Calculations on O₂₅Ta₄Y₁₀ (space group No. 6) with HSE06 hybrid DFT yield a calculated VBM–CBM gap of 4.89 eV.

With r2SCAN+rVV10, we obtain for AsCl₄Cs (space group No. 4) a heat of formation of -1.39 eV/atom.

With strained cells' stresses (r2SCAN+rVV10), we obtain for trigonal Mg₃Sb₂ (temperature: 900, bands: hse06, carriers: holes, doping: 19) a longitudinal modulus used as AMSET input of 75 GPa.

Calculations on AgCl₆Cs₂Sb double perovskite (space group No. 225) with rev-vdW-DF2 yield a volume per atom of 30.4 Å^3/atom. Measurements on AgCl6Cs2Sb (Fm-3m) find a volume of 30.32 Å³/atom (213 K, diffraction).

With r2SCAN meta-GGA, we obtain for B₆InLa₄Ni₂ (space group No. 65) a ρ of 6.25 g/cm³, a ΔE vs. competing phases of 298 meV atom⁻¹, an E_coh of 5.22 eV/atom and a D(EF) of 0.51 per eV per atom.

With phonons at Γ and the response to a field (r2SCAN), we obtain for GeK (space group No. 142) a static dielectric constant used in AMSET of 11.3 and an effective polar-optical-phonon (POP) energy of 15 meV.

Calculations on Mo₅Se₄ (space group No. 87) (no spin) with r2SCAN meta-GGA yield a volume per atom of 19.0 Å^3/atom.

With r2SCAN+rVV10, we obtain for the Ga₂Se₂Te(101) surface (space group No. 109) (remark: may be polar) a specific surface energy of 0.60 J/m².

Calculations on langasite-type Ba₃Ga₃NbO₁₄Si₂ with r2SCANh yield a calculated VBM–CBM gap of 5.02 eV.

With r2SCAN+U, with HSE06's ε∞, we obtain for CaFeMgNaO₁₂Si₄ (space group No. 5) a static dielectric constant κ of 8.3.

Calculations on pyrite-type MgSe₂ with ensemble Monte Carlo (on r2SCAN's valleys corrected by HSE06) yield an electron velocity roll-off from the peak field Ep to 2E_p of 8 %, an electron peak velocity v_peak of 0.48 10⁷ cm/s, a field strength at which the electron drift velocity rises to 90% of its maximum of 380 kV/cm, a MC-simulated electron mobility μn along the applied field of 25 cm² V⁻¹ s⁻¹, an ensemble-averaged electron energy at a field strength of 100 kV/cm of 0.0472 eV and an electron ⟨v⟩ over the first 50 nm travelled at F = 100 kV/cm of 0.20 10⁷ cm/s.

With r2SCAN+rVV10, we obtain for the Li₂OS₂Si(100) surface (space group No. 36) an ionization potential of 6.10 eV.

With r2SCAN, Reuss's bound at 300 K, we obtain for sigma-phase Nb₂Rh a bulk modulus in the Reuss approximation at T = 300 K from the r2SCAN meta-GGA of 214.6 GPa.

Calculations on Zr4GaP (space group P4/mcc) with r2SCAN meta-GGA yield a λ⟨ω²⟩ (r2SCAN, with any SOC correction) of 137 meV² and a logarithmic moment ω_log of the Eliashberg spectral function at the r2SCAN level, after any spin-orbit correction of 18.4 meV.

Calculations on AuCdLa (space group No. 189) with r2SCAN meta-GGA yield a shear modulus of 24 GPa and a Young's modulus (Y) of 64 GPa.

Calculations on the Cl₈In₂Mn₃(100) surface (space group No. 12) with r2SCAN meta-GGA yield a specific surface energy of 0.04 J/m².